First-principles data

At the GGA-PBE level, C15 Al2Sc shows a lattice constant a of 7.587 Å. Measurements on Al2Sc (Fd-3m) find a = 7.58 Å (powder XRD).